DFT results

AgI (I-4m2), biaxially strained by +3% in the (001) plane by PBE → computed largest eigenvalue gap in the neighborhood of the Fermi level 1.277 eV, computed E_LUMO − E_HOMO 1.277 eV [observed: unstrained AgI (wurtzite, P63mc): band gap = 2.8 eV (300 K)]
CdMg2ZnO4 (Pm), neutral Mg vacancy (site 2 of 2), 32-atom cell by r²SCAN → computed largest eigenvalue gap in the neighborhood of the Fermi level 1.655 eV, computed E_LUMO − E_HOMO 0.000 eV
CsCl (Pm-3m) by LDA → computed largest eigenvalue gap in the neighborhood of the Fermi level 4.979 eV, computed E_LUMO − E_HOMO 4.979 eV [observed: band gap = 8.2 eV]
MgTiO3 (P-1), neutral vacancy on the O sublattice (site 2 of 3), 30-atom host supercell by LDA → computed largest eigenvalue gap in the neighborhood of the Fermi level 2.778 eV, computed E_LUMO − E_HOMO 0.646 eV [observed: undoped MgTiO3 (R-3): band gap = 3.7 eV (298 K)]
W2S3Se (P-6m2), neutral S vacancy (site 3 of 3), 36-atom cell by optB88-vdW → computed largest eigenvalue gap in the neighborhood of the Fermi level 0.435 eV, computed E_LUMO − E_HOMO 0.029 eV
rutile GeO2 (P42/mnm) by PBE+D3(BJ) → computed largest eigenvalue gap in the neighborhood of the Fermi level 1.640 eV, computed E_LUMO − E_HOMO 1.640 eV [observed: band gap = 4.68 eV (rutile, 10 K, optical absorption)]
ordered Si0.75Ge0.25O2 (C2), neutral vacancy on the Si sublattice (site 1 of 2), 24-atom host supercell by PBEsol → computed largest eigenvalue gap in the neighborhood of the Fermi level 2.552 eV, computed E_LUMO − E_HOMO 1.106 eV
ordered Cd0.5Zn0.5SnO3 (R3), substitutional Al on the Zn site, on 1 of 4 sublattice sites by PBE → computed largest eigenvalue gap in the neighborhood of the Fermi level 0.983 eV, computed E_LUMO − E_HOMO 0.000 eV
ordered AlP0.25As0.75 (Pmm2), neutral As-on-Al antisite defect (next to 4 As), 32-atom host supercell by r²SCAN → computed largest eigenvalue gap in the neighborhood of the Fermi level 0.692 eV, computed E_LUMO − E_HOMO 0.468 eV
TlScS2 (P63/mmc), substitutional Cd on the Sc site, 1-in-8 doping, with +1% equibiaxial strain parallel to (0001) by r²SCAN → computed largest eigenvalue gap in the neighborhood of the Fermi level 1.173 eV, computed E_LUMO − E_HOMO 0.000 eV [observed: undoped TlScS2 (P63/mmc): band gap = 1.51 eV (optical)]
cotunnite-type CaH2 (Pnma), La substituting for Ca, 1 in 8 by PW91 (remark: doubtful: the moment doesn't fit the electron count, so bands are partly filled on this k-mesh) → computed largest eigenvalue gap in the neighborhood of the Fermi level 2.458 eV, computed E_LUMO − E_HOMO 0.000 eV
Al2B3N5 (R3m), substitutional Si on the B site (site 1 of 3), on 1 of 12 sublattice sites by PBEsol → computed largest eigenvalue gap in the neighborhood of the Fermi level 2.607 eV, computed E_LUMO − E_HOMO 0.000 eV
ordered Sn0.25Ge0.25Si0.5O2 (C2), neutral Ge-on-Si antisite defect, 24-atom host supercell by PBE0@PBE → computed largest eigenvalue gap in the neighborhood of the Fermi level 5.858 eV, computed E_LUMO − E_HOMO 5.858 eV
ordered Ge0.4Si0.6 (Cm), neutral vacancy on the Ge sublattice (next to 4 Si), 30-atom host supercell by LAK → computed largest eigenvalue gap in the neighborhood of the Fermi level 0.270 eV, computed E_LUMO − E_HOMO 0.000 eV
ordered In0.75Ga0.25Te0.25Se0.75 (P3m1), neutral Se interstitial, 32-atom host supercell by LDA → computed largest eigenvalue gap in the neighborhood of the Fermi level 0.203 eV, computed E_LUMO − E_HOMO 0.203 eV
ordered Ge1.5SnSi0.5N4 (Pm), neutral H interstitial, 28-atom host supercell by PBEsol → computed largest eigenvalue gap in the neighborhood of the Fermi level 1.123 eV, computed E_LUMO − E_HOMO 0.000 eV
Zn3SSeTe (P3m1), substitutional Sb on the Se site (site 1 of 2), on 1 of 6 sublattice sites by r²SCAN → computed largest eigenvalue gap in the neighborhood of the Fermi level 0.965 eV, computed E_LUMO − E_HOMO 0.000 eV
2H-MoTe2 by r2SCAN+rVV10 → computed largest eigenvalue gap in the neighborhood of the Fermi level 0.866 eV, computed E_LUMO − E_HOMO 0.866 eV [observed: band gap = 1.0 eV (2H, bulk, indirect)]
ordered Sn0.2Si0.8C (R3m), substitutional N on the C site (site 3 of 5), x_N = 6.67% by PBE+D2 → computed largest eigenvalue gap in the neighborhood of the Fermi level 0.817 eV, computed E_LUMO − E_HOMO 0.000 eV
ordered CdS0.5Te0.5 (P3m1), neutral vacancy on the S sublattice, -0.75% biaxial strain in the (0001) plane of the ordered structure, 36-atom supercell by r2SCAN0 → computed largest eigenvalue gap in the neighborhood of the Fermi level 2.319 eV, computed E_LUMO − E_HOMO 2.319 eV
Na3AsSe3 (P213) by AM05 → computed largest eigenvalue gap in the neighborhood of the Fermi level 2.019 eV, computed E_LUMO − E_HOMO 2.019 eV
In2GaAl3N6 (Cm), neutral Ga-on-Al antisite (site 3 of 3), 36-atom cell by HSE06@PBE → computed largest eigenvalue gap in the neighborhood of the Fermi level 2.575 eV, computed E_LUMO − E_HOMO 2.575 eV
In3GaSe3S (P3m1) by r2SCAN+D3(BJ) → computed largest eigenvalue gap in the neighborhood of the Fermi level 0.932 eV, computed E_LUMO − E_HOMO 0.932 eV
ordered Na0.25Li0.75H (Pm-3m), substitutional Hg on the Na site, on 1 of 8 sublattice sites by PBE → computed largest eigenvalue gap in the neighborhood of the Fermi level 2.278 eV, computed E_LUMO − E_HOMO 0.028 eV
GeC (Cm) by r2SCAN+rVV10 → computed largest eigenvalue gap in the neighborhood of the Fermi level 2.239 eV, computed E_LUMO − E_HOMO 2.239 eV
beta-Si3N4 (P63/m), O substituting for N (site 2 of 2), 1 in 24 by PBEsol → computed largest eigenvalue gap in the neighborhood of the Fermi level 3.799 eV, computed E_LUMO − E_HOMO 0.000 eV [observed: undoped Si3N4 (amorphous): band gap = 5.0 eV (stoichiometric)]
ordered Sc0.25In0.5Al0.25N (Cmmm), neutral N interstitial, 32-atom host supercell by r²SCAN (remark: doubtful: the moment doesn't fit the electron count, so bands are partly filled on this k-mesh) → computed largest eigenvalue gap in the neighborhood of the Fermi level 0.724 eV, computed E_LUMO − E_HOMO 0.000 eV
ordered ZnS0.5Se0.25Te0.25 (Pm) by HSE06@PBE → computed largest eigenvalue gap in the neighborhood of the Fermi level 1.684 eV, computed E_LUMO − E_HOMO 1.684 eV
ordered LiZnAs0.75P0.25 (P-43m), substitutional Al on the Zn site, on 1 of 8 sublattice sites by RPBE+D3 → computed largest eigenvalue gap in the neighborhood of the Fermi level 1.043 eV, computed E_LUMO − E_HOMO 0.000 eV
ordered CdS0.5Se0.5 (P3m1), neutral vacancy on the Se sublattice (site 3 of 3), 36-atom host supercell by HSE06@PBE → computed largest eigenvalue gap in the neighborhood of the Fermi level 1.769 eV, computed E_LUMO − E_HOMO 1.769 eV
marcasite FeS2 by LDA → computed largest eigenvalue gap in the neighborhood of the Fermi level 0.705 eV, computed E_LUMO − E_HOMO 0.705 eV
Zn2HgSeTe2 (I-4m2) by AM05 → computed largest eigenvalue gap in the neighborhood of the Fermi level 0.223 eV, computed E_LUMO − E_HOMO 0.223 eV